Simulation summary

CrMn2Se3 (space group P63/mcm) by HSE06 -> calculated Eg 0.5 eV
MoRb2O2S2 (space group C2/c) by r2SCAN+rVV10 -> formation energy from the elements -1.7 eV per atom
VFeCu2O4 (space group C2/m) by r2SCAN+U -> E_AFM − EFM at the same geometry -14.5 meV per magnetic atom, change in ferromagnetic stabilization energy per 1% increase in volume 1.69 meV per magnetic atom, volume change on going from antiparallel to parallel spin order 0.39 %, ratio of magnetic moment magnitudes, parallel to antiparallel spin order 1.02, relative reduction in EFM − E_AFM at ΔV/V = +1% 11.7 %, energy difference EFM − E_AFM at the same geometry 14 meV per magnetic atom
ZnCs2SiS4 (space group C2) by PBEsol -> PBEsol (∂P/∂T)_V at 300 K 1.72 MPa/K
SbTeI (space group P3m1) by r2SCAN+rVV10 -> ρ_calc 5.72 g/cm³, energy above the convex hull of competing phases -27 meV atom⁻¹, cohesive energy 2.51 eV per atom; vs experiment: SbTeI (orthorhombic): density 5.96 g/cm³ (X-ray density)
Gd6C2O5 (space group C2/m) by PBE -> net magnetization 1.1 μB/atom
WLiN2 (space group P63/mmc) by r²SCAN -> modulus of elasticity in shear 90 GPa, Young's modulus 231 GPa
Hg3K2Se4 (space group Pbcn) by r2SCAN+rVV10 -> modulus of elasticity in shear 12 GPa, Young's modulus 32 GPa
Fe2RbBr7 (space group C2) by r2SCAN+rVV10 -> net magnetization 0.0 μB/atom
Pb2Li10O7 (space group C2/m) by r²SCAN -> calculated Eg 3.1 eV
Os2Ca2O7 (space group Imm2) by r²SCAN -> atomic volume 12 Å^3/atom; vs experiment: Os2Ca2O7 (Imma): volume 12.22 Å³/atom (diffraction)
rock-salt LuSe (space group Fm-3m) by r²SCAN -> B0 93 GPa
Bi3RbO4I2 (space group Amm2) by r²SCAN -> ρ_calc 7.15 g/cm³, energy above the convex hull of competing phases 37 meV atom⁻¹, cohesive energy 3.44 eV per atom
Ti5ZnSb3 (space group P63/mcm) by r²SCAN -> atomic volume 18 Å^3/atom
Al4PtIrRh2 (space group P4/mmm) by r²SCAN -> atomic volume 14 Å^3/atom
B2C (space group P4/mbm) by HSE06 -> formation energy from the elements 0.1 eV per atom